cubic Rb2SiH6 (space group Fm-3m, no. 225) by r2SCAN meta-GGA => energy of formation -0.26 eV per atom
Y4SiAs3 (space group Pm-3m) by r2SCAN meta-GGA => energy of formation -1.48 eV per atom
hexagonal Y5Ge3 (space group P6_3/mcm, no. 193) by DFT (PBEsol) => energy of formation -0.89 eV per atom [measured: formation enthalpy = -719 kJ/mol (give or take 0.052, at 298 K)]
orthorhombic Ti2HfO (space group Cmmm, no. 65) by DFT (PBEsol) => energy of formation -1.51 eV per atom